| compound | space group | case | functional | remark | result | experiment |
|---|---|---|---|---|---|---|
| GaAl6P5As2 | R3m | - | PBE | - | length of lattice vector a 3.939 angstrom; lattice parameter c 67.54 angstrom | - |
| Hf4AuCu | C2/m | (100) surface, 22.9 Å film | PBE | - | N(E) within ~0.2 eV of EF 1.031 states/eV per atom | - |
| LiAsSe2(110) slab | No. 12 | 21.6 Å thin film | HSE06@PBE | doubtful: the cells may differ in a second way, such as a distortion that only some of them made, so their differences needn't come from the stated change | computed VBM–CBM gap 0.62 eV | bulk LiAsSe2 (Cc): band gap 1.11 eV (powder) |
| InAlS3 | R32 | Sn substituting for In, 1 in 6 | PET-OMat-S (machine-learned potential) | - | substitutional energy 0.77 eV | - |
| Ti2CrN3 | No. 71 | - | PET-OMat-S (machine-learned potential) | - | Hill-averaged shear modulus GH 132.2 GPa; VRH-averaged elastic modulus E 335.2 GPa; Poisson's ratio (Voigt–Reuss–Hill average) 0.268; longitudinal sound velocity vl (polycrystalline) 8.605 km s⁻¹; speed of sound (shear waves, polycrystal) 4.843 km s⁻¹; Debye characteristic temperature from elastic data 762.3 K | - |
| BN(110) slab | No. 216 | 3.8 Å thin film | PW91 | - | ionization potential 6.29 eV | - |
| AlN | - | In_Al center, 1/18 substitution | PBEsol | - | computed widest DOS gap near the Fermi level EF 3.603 eV; computed energy separation between the highest filled and lowest empty states 3.603 eV | undoped AlN (2H, P63mc): band gap 6.2 eV (direct) |
| TaSiC2(11-20) slab | No. 156 | 8.0 Å thin film | PBEsol | - | N(E) within ~0.2 eV of EF 0.250 states/eV per atom | - |
| GaScIn2O6 | R3 | - | PBEsol | - | mean atomic volume 11.7 Å^3/atom | - |
| ordered W0.5Mo0.5Al5 | No. 149 | Ga_Al center (site 5 of 5), 1/30 substitution | PBE | - | length of lattice vector a 4.921 angstrom; lattice parameter c 8.876 angstrom; mean dopant-site bond length (CN = 12) 2.800 angstrom; lattice volume change on a per-atom basis 0.075 % | - |
| YAl2N3 | No. 36 | Li_i^{0} center, 36-atom supercell, referenced to the pure elements | PET-OMat-S (machine-learned potential) | - | formation energy E_f 1.08 eV | - |
| HfSi | No. 194 | - | PBE | - | N(E) within ~0.2 eV of EF 0.330 states/eV per atom | - |
| Nb5CN4(110) slab | No. 87 | 14.8 Å thin film | r²SCAN | - | N(E) within ~0.2 eV of EF 0.375 states/eV per atom | - |
| MgSnSSe | R3m | (11-20) surface, 3.9 Å film | HSEsol | - | computed VBM–CBM gap 2.99 eV | - |
| In2BrI | Amm2 | - | r2SCAN+rVV10 | doubtful: it includes the strain energy of another functional's geometry | formation energy -0.79 eV per atom | - |
| ordered FeS0.5Se0.5 | No. 99 | two-dimensional crystal, 1L nanosheet | rev-vdW-DF2 | - | N(E) within ~0.2 eV of EF 0.611 states/eV per atom | - |
| Hf5ZrN6 | No. 12 | - | MACE-MPA-0 (machine-learned potential) | - | mean atomic volume 11.8 Å^3/atom | - |
| BiSb3Te6 | No. 6 | - | MACE-MPA-0+D3(BJ) (machine-learned potential) | - | mean atomic volume 32.2 Å^3/atom | - |
| α-B | - | Li_i^{0} center, 48-atom supercell, referenced to the pure elements | PBE | doubtful: it includes the strain energy of another functional's geometry | formation energy E_f 0.79 eV | - |
| Sc3AlN4 | C2/m | (010) surface, 6.2 Å film | HSEsol | - | computed VBM–CBM gap 2.15 eV | - |
| Sr3CaZn2N4 | No. 38 | - | MACE-MPA-0 (machine-learned potential) | - | mean atomic volume 18.7 Å^3/atom | - |
| Ni3Cu3Al2(11-20) slab | No. 166 | 6.1 Å thin film | PBE | - | workfunction 4.80 eV | - |
| Sn2PtS3Se3 | No. 8 | - | r2SCAN+rVV10 | - | length of lattice vector a 19.12 angstrom; unit-cell edge length b 3.703 angstrom; lattice parameter c 5.902 angstrom; crystal density 6.087 g/cm^3; average nearest-neighbor distance 2.519 angstrom; lattice angle β of the conventional cell 90.05 degrees | - |
| rock-salt HfC(001) slab | - | 9.3 Å thin film | r²SCAN | doubtful: it includes the strain energy of another functional's geometry | γ_surf 1.93 J/m2 | HfC (phase not stated): mean surface energy 2.13 J/m² (1723 K, multiphase equilibrium) |
| ferroelectric LiTaO3 | No. 161 | W_Ta center, 1/8 substitution | r²SCAN | doubtful | net spin magnetisation per cell 0.333 Bohr magnetons; largest atomic spin magnetic moment 0.248 Bohr magnetons | - |
| ordered Sc0.5In0.5N(001) slab | No. 141 | 4.5 Å thin film | LDA | doubtful | workfunction 4.09 eV | - |
| Ru2Al3(001) slab | No. 139 | 14.2 Å thin film | PBEsol | - | computed VBM–CBM gap 0.00 eV | - |
| Fe3CoF8 | No. 65 | - | PBEsol | - | length of lattice vector a 6.579 angstrom; unit-cell edge length b 6.635 angstrom; lattice parameter c 6.439 angstrom | - |
| HfSiC2 | R3m | (11-20) surface, 8.3 Å film | HSE06@PBE | - | computed VBM–CBM gap 1.42 eV | - |
| zinc-blende Si0.5Ge0.5(110) slab | - | d_slab = 5.9 Å, hydrogen termination | HSE06@PBE | - | E_vac − E_CBM 2.90 eV | - |
| ordered PtSe1.25Te0.75 | No. 156 | Bi_Te center (site 1 of 3), 1/9 substitution | PBE+D3(BJ) | - | length of lattice vector a 3.890 angstrom; lattice parameter c 19.58 angstrom; mean dopant-site bond length (CN = 3) 2.737 angstrom; lattice volume change on a per-atom basis 0.512 % | - |
| HfZr2CN2 | No. 156 | V_N^{0} center (next to 6 Zr), 24-atom supercell, referenced to the pure elements | r²SCAN | - | formation energy E_f 3.61 eV | - |